Computed values

PBE+D3(BJ) gives WMoSe2Te2 [Imm2] (+1% uniaxial strain along [001]) a unit-cell edge length a of 3.384 Å, a b lattice parameter of 26.70 Å, a unit cell dimension c of 5.901 Å, a mass density of 8.632 g cm⁻³, a mean NN distance of 2.597 Å and a shortest W–neighbor distance in the first coordination shell of 2.543 Å.

rVV10 gives Ni11Ge2Te4 [P4mm] (+2% biaxial strain in the (001) plane) a unit-cell edge length a of 3.834 Å, a unit cell dimension c of 18.68 Å, a mass density of 7.871 g cm⁻³, a mean NN distance of 2.521 Å, a shortest Te–neighbor distance in the first coordination shell of 2.529 Å and a distance from tellurium to the furthest atom in its first coordination sphere of 2.712 Å.

PBE+U gives the strontium iron iridium oxide Sr3FeIr2O9 [Cmcm, #63] a unit-cell edge length a of 5.632 Å, a b lattice parameter of 9.766 Å and a unit cell dimension c of 14.10 Å.

GGA-PBEsol gives the cobalt nickel silicide CoNiSi4 [R-3m, #166] (-0.75% [0001] uniaxial strain) a unit-cell edge length a of 3.776 Å, a unit cell dimension c of 18.37 Å, a mass density of 5.052 g cm⁻³, a mean NN distance of 2.286 Å, a shortest Ni–neighbor distance in the first coordination shell of 2.320 Å and a distance from nickel to the furthest atom in its first coordination sphere of 2.335 Å.

rVV10 gives GaN [P63/mmc] (at 4.5 GPa) a unit-cell edge length a of 3.206 Å, a unit cell dimension c of 6.392 Å, a mass density of 4.887 g cm⁻³, a mean NN distance of 1.851 Å, a shortest N–neighbor distance in the first coordination shell of 1.851 Å and a distance from nitrogen to the furthest atom in its first coordination sphere of 1.851 Å. As measured, GaN (wurtzite, P63mc) at ambient pressure has a density of 6.1 g/cm³ (300 K).

PBE+U gives the cadmium chromium manganese oxide Cd2CrMnO5 [Ima2, #46] a unit-cell edge length a of 14.97 Å, a b lattice parameter of 5.517 Å and a unit cell dimension c of 5.597 Å.

GGA-PBE gives ZrTi5N6 [C2/m] (-1% biaxial strain in the (001) plane) a unit-cell edge length a of 15.68 Å, a b lattice parameter of 3.021 Å, a unit cell dimension c of 5.311 Å, a mass density of 5.802 g cm⁻³, a mean NN distance of 2.115 Å and a shortest N–neighbor distance in the first coordination shell of 2.094 Å.

LDA predicts that NaSrTa2O6 [Cmmm] (-1% biaxial strain in the (001) plane) has a unit-cell edge length a of 7.757 Å, a b lattice parameter of 7.780 Å, a unit cell dimension c of 4.005 Å, a mass density of 7.812 g cm⁻³, a mean NN distance of 2.096 Å and a shortest O–neighbor distance in the first coordination shell of 1.974 Å.

r²SCAN predicts that NaCl-type YSe has a unit-cell edge length a of 5.759 Å, a mass density of 5.837 g cm⁻³, a mean NN distance of 2.880 Å, a shortest Y–neighbor distance in the first coordination shell of 2.880 Å and a distance from yttrium to the furthest atom in its first coordination sphere of 2.880 Å. In experiments on it, a = 5.701 Å (powder X-ray diffraction).

GGA-PBE gives Cu4V3Sn4 [Immm] a unit-cell edge length a of 4.142 Å, a b lattice parameter of 7.060 Å and a unit cell dimension c of 13.40 Å.

LDA predicts that anatase-type SnO2 [I41/amd] (+1% uniaxial strain along [001]) has a unit-cell edge length a of 3.966 Å, a unit cell dimension c of 10.31 Å, a mass density of 6.171 g cm⁻³, a mean NN distance of 2.044 Å, a shortest O–neighbor distance in the first coordination shell of 2.044 Å and a distance from oxygen to the furthest atom in its first coordination sphere of 2.081 Å. Experiment gives unstrained SnO2 (P42/mnm) a density of 6.95 g/cm³ (298 K).

GGA-PBE gives the mercury zinc sulfide HgZnS2 [R3m, #160] (under 2 GPa) a unit-cell edge length a of 3.980 Å, a unit cell dimension c of 19.83 Å, a mass density of 6.044 g cm⁻³, a mean NN distance of 2.391 Å, a shortest Zn–neighbor distance in the first coordination shell of 2.319 Å and a distance from zinc to the furthest atom in its first coordination sphere of 2.399 Å.

GGA-PBE predicts that the zirconium platinum silicide ZrPtSi2 [Pmn21, #31] (biaxial ε∥ = -1.2%, (010) plane) has a unit-cell edge length a of 4.042 Å, a b lattice parameter of 5.899 Å, a unit cell dimension c of 5.285 Å, a mass density of 9.024 g cm⁻³, a mean NN distance of 2.585 Å and a shortest Zr–neighbor distance in the first coordination shell of 2.761 Å.

GGA-PBE gives the gallium antimonide GaSb (+1% [111] uniaxial strain) a unit-cell edge length a of 6.224 Å, a mass density of 5.277 g cm⁻³, a mean NN distance of 2.692 Å, a shortest Sb–neighbor distance in the first coordination shell of 2.692 Å, a distance from antimony to the furthest atom in its first coordination sphere of 2.704 Å and a mean transverse strain ε_trans of -0.189 %. Experiment gives unstrained GaSb (F-43m) a = 6.095 Å (298 K). Experiment gives unstrained GaSb (zincblende, F-43m) a density of 5610 kg/m³, or 5.61 g/cm³ (298 K).

r²SCAN gives β-WB a unit-cell edge length a of 3.164 Å, a b lattice parameter of 8.463 Å, a unit cell dimension c of 3.099 Å, a mass density of 15.58 g cm⁻³, a mean NN distance of 2.095 Å and a shortest B–neighbor distance in the first coordination shell of 1.866 Å. In experiments on it, a = 3.19 Å (oC8, on the paper's own axes) and the density is 16 g/cm³ (β).

GGA-PBE gives InGaSb2 [P3m1] (-1% uniaxial strain along [1-100]) a unit-cell edge length a of 4.501 Å, a unit cell dimension c of 7.490 Å, a mass density of 5.372 g cm⁻³, a mean NN distance of 2.738 Å, a shortest In–neighbor distance in the first coordination shell of 2.814 Å and a distance from indium to the furthest atom in its first coordination sphere of 2.872 Å.

GGA-PBE predicts that Sr2HfRuO6 [C2/m] (-2% biaxial strain in the (001) plane) has a unit-cell edge length a of 9.668 Å, a b lattice parameter of 5.584 Å, a unit cell dimension c of 5.776 Å, a mass density of 7.113 g cm⁻³, a mean NN distance of 2.115 Å and a shortest Sr–neighbor distance in the first coordination shell of 2.578 Å.

GGA-PBEsol predicts that the barium lead tin oxide BaPbSn2O6 [P4/mmm, #123] has a unit-cell edge length a of 4.107 Å, a unit cell dimension c of 8.204 Å, a mass density of 8.136 g cm⁻³, a mean NN distance of 2.216 Å, a shortest Pb–neighbor distance in the first coordination shell of 2.885 Å and a distance from lead to the furthest atom in its first coordination sphere of 2.904 Å.

LDA predicts that GeSiO4 [Cmmm, #65] has a unit-cell edge length a of 6.014 Å, a b lattice parameter of 6.074 Å, a unit cell dimension c of 2.773 Å, a mass density of 5.401 g cm⁻³ and a mean NN distance of 1.797 Å.

PBE+U predicts that CuCrP2O7 [C2] has a unit-cell edge length a of 6.701 Å, a b lattice parameter of 8.278 Å, a unit cell dimension c of 4.564 Å and a lattice angle β of the conventional cell of 104.0 degrees.

r²SCAN predicts that Al4NPAs2 [R3m] has a unit-cell edge length a of 3.761 Å, a unit cell dimension c of 37.03 Å, a mass density of 3.325 g cm⁻³, a mean NN distance of 2.220 Å, a shortest As–neighbor distance in the first coordination shell of 2.370 Å and a distance from arsenic to the furthest atom in its first coordination sphere of 2.437 Å.

GGA-PBEsol predicts that zincblende SiC (biaxial ε∥ = -1%, (111) plane) has a unit-cell edge length a of 4.333 Å, a mass density of 3.273 g cm⁻³, a mean NN distance of 1.873 Å, a shortest C–neighbor distance in the first coordination shell of 1.873 Å, a distance from carbon to the furthest atom in its first coordination sphere of 1.885 Å and a perpendicular strain ε⊥ along the (111) normal of 0.219 %. In experiments on unstrained SiC (3C, F-43m), the density is 3.211 g/cm³. In experiments on unstrained SiC (β (fcc), F-43m), a = 4.359 Å.

PBE+U gives Sm3FeO6 [Cmc21] a unit-cell edge length a of 9.133 Å, a b lattice parameter of 11.45 Å and a unit cell dimension c of 5.595 Å.

PBE+D3(BJ) gives Bi3TeSe2 [P-3m1, #164] (biaxial ε∥ = +1.5%, (0001) plane) a unit-cell edge length a of 4.357 Å, a unit cell dimension c of 22.48 Å, a mass density of 8.200 g cm⁻³, a mean NN distance of 2.982 Å, a shortest Bi–neighbor distance in the first coordination shell of 2.898 Å and a distance from bismuth to the furthest atom in its first coordination sphere of 3.392 Å. Experiment gives unstrained Bi3TeSe2 (telluronevskite, P-3m1) a = 4.264, c = 23.25 Å.

GGA-PBEsol predicts that Eu2GaAl3 [R-3m] has a unit-cell edge length a of 5.575 Å, a unit cell dimension c of 13.79 Å, a mass density of 6.103 g cm⁻³, a mean NN distance of 2.950 Å, a shortest Eu–neighbor distance in the first coordination shell of 3.267 Å and a distance from europium to the furthest atom in its first coordination sphere of 3.469 Å.

GGA-PBEsol predicts that the indium gallium aluminum nitride In3GaAl2N6 [Cm, #8] has a unit-cell edge length a of 17.25 Å, a b lattice parameter of 3.320 Å, a unit cell dimension c of 5.458 Å, a mass density of 5.866 g cm⁻³, a mean NN distance of 1.960 Å and a lattice angle β of the conventional cell of 90.02 degrees.

PBE+D3(BJ) gives TaMo3S6Se2 [Imm2, #44] a unit-cell edge length a of 3.225 Å, a b lattice parameter of 24.25 Å, a unit cell dimension c of 5.582 Å, a mass density of 6.229 g cm⁻³, a mean NN distance of 2.431 Å and a shortest S–neighbor distance in the first coordination shell of 2.398 Å.

GGA-PBE gives the hafnium zirconium niobium nitride HfZrNbN3 [P3m1, #156] a unit-cell edge length a of 3.199 Å, a unit cell dimension c of 15.60 Å, a mass density of 9.722 g cm⁻³ and a mean NN distance of 2.242 Å.

GGA-PBE predicts that Ba2MnNiO6 [P4/mmm] (-0.5% uniaxial strain along [110]) has a unit-cell edge length a of 3.917 Å, a unit cell dimension c of 8.102 Å, a mass density of 6.468 g cm⁻³, a mean NN distance of 2.105 Å, a shortest O–neighbor distance in the first coordination shell of 1.907 Å and a distance from oxygen to the furthest atom in its first coordination sphere of 1.959 Å.

GGA-PBEsol gives CuNi3 intermetallic [Pm-3m, #221] a unit-cell edge length a of 3.486 Å, a mass density of 9.395 g cm⁻³, a mean NN distance of 2.465 Å, a shortest Ni–neighbor distance in the first coordination shell of 2.465 Å and a distance from nickel to the furthest atom in its first coordination sphere of 2.465 Å.

GGA-PBEsol gives the gallium aluminum oxide GaAl3O6 [Cm, #8] (biaxial ε∥ = +1.5%, (001) plane) a unit-cell edge length a of 12.13 Å, a b lattice parameter of 3.005 Å, a unit cell dimension c of 5.641 Å, a mass density of 4.104 g cm⁻³, a mean NN distance of 1.807 Å and a shortest O–neighbor distance in the first coordination shell of 1.764 Å.

GGA-PBE predicts that the tungsten oxide WO3 [Pbca, #61] has a unit-cell edge length a of 7.527 Å, a b lattice parameter of 7.869 Å, a unit cell dimension c of 7.717 Å and a mass density of 6.738 g cm⁻³. As measured, WO3 (P21/c) has a density of 7.16 g/cm³ (specific gravity).